DFT-PBEsol predicts that gray antimony (Sb) (+2.4% (0001) biaxial strain, out-of-plane dimension fixed) (remark: without LO-TO splitting) has a highest-frequency Γ mode without LO–TO splitting of 134 cm^-1. In the lab, unstrained Sb (rhombohedral beta-phase (grey arsenic type), R-3m) shows a highest zone-centre phonon of 149.2 cm⁻¹ (Raman spectroscopy).

DFT (LDA) predicts that rhombohedral Bi2Se3 (under biaxial strain of +2% in the (0001) plane) has an atomic volume of 27.5 Å^3/atom. Measurements on unstrained Bi2Se3 (R-3m) find a volume of 28.38 Å³/atom (diffraction).

MS2 gives cubic SrTiO3 (Pm-3m) an atomic volume of 12.0 Å^3/atom. Measurements on it find a volume of 11.85 Å³/atom (diffraction).

DFT-PBE predicts that ordered SnZr0.5Ti0.5O3 (P4mm) has a computed VBM–CBM gap of 0.92 eV.